DFT results

With HSE06 hybrid DFT, we obtain for Ga2Se3 (C2/m) a mean atomic volume of 31.2 Å^3/atom. Experiment gives Ga2Se3 (Cc) a volume of 24.56 Å³/atom (diffraction).

Calculations on the (101) orthorhombic lanthanum orthoborate surface with r2SCAN meta-GGA yield an ionization energy of 5.70 eV.

Calculations on zinc-blende cobalt monoselenide with r2SCAN, quasi-harmonic to first order yield a mean linear thermal expansion coefficient at room temperature from r2SCAN of 6.4 ppm/K, an average linear thermal expansion coefficient from 300 to 1000 K calculated with r2SCAN of 7.1 ppm/K, a Grüneisen γ (300 K, r²SCAN) of 0.64 and an αV BT (300 K, r²SCAN) of 1.17 MPa/K.

With r2SCAN meta-GGA, we obtain for ordered Hg0.125Zn0.875Se0.5S0.5 (P-42m) an E_f of -0.82 eV atom⁻¹.

With Boltzmann transport with scattering in proportion to the density of states (r2SCAN's bands fitted to HSE06's, with spin-orbit coupling), we obtain for Cu4ZrSe4 (P-43m) (temperature: 300, bands: hse06, doping: 19) a thermopower at n = 10¹⁹ cm⁻³ and T = 300 K with a scattering rate proportional to the density of states of -253 uV/K and a p-type Seebeck coefficient S (10¹⁹ cm⁻³, 300 K, DOS-proportional scattering) of 476 uV/K.

With phonons alone in r2SCAN, at 300 K, we obtain for La3As2Se (Immm) (spin-orbit: if heavy) a ρph(300 K) of 21.70 μΩ-cm and an electronic mean free path ℓ at room temperature from r²SCAN, with any spin–orbit coupling correction included of 11.9 nm.

Calculations on BaSnGeSbAs (P4_2) with HSE06 hybrid DFT yield a calculated lowest direct bandgap of 0.66 eV, a crystal density of 5.49 g/cm3 and an energy relative to competing phases of 52 meV atom⁻¹.

With r2SCAN+rVV10, we obtain for Ge13Te10S3 (R3) an E_f of -0.06 eV atom⁻¹.

Calculations on BaAg3AlSi (P-6m2) with DFT (PBEsol) yield a B0 of 72 GPa.

With r2SCAN meta-GGA, we obtain for NaLaMn2As2O (P4/nmm) a crystal density of 5.27 g/cm3, an energy relative to competing phases of 0 meV atom⁻¹ and an atomization energy per atom of 4.41 eV atom⁻¹.

With r2SCAN+rVV10, we obtain for Sc3P2Te (P6_3/mmc) a shear elastic modulus of 65 GPa and a Young's modulus of 157 GPa.

With r2SCAN+rVV10, we obtain for ordered FeSe1.5S0.5 (Pmn2_1) a calculated band gap of 0.88 eV.

With r2SCAN+U, we obtain for Cu2Pt2O3 (I4_1/amd) an E_f of -0.50 eV atom⁻¹.

With r2SCAN+U, we obtain for GdNi2O5 (Pbam) (remark: the magnetic order is undecided) a net spin moment of 0.00 Bohr magnetons per atom.

Calculations on Zr3O3N2 (Cmcm) with HSE06 hybrid DFT yield a mean atomic volume of 14.2 Å^3/atom.

With r2SCAN meta-GGA, we obtain for AcRhO3 (Pnma) a mean atomic volume of 13.1 Å^3/atom.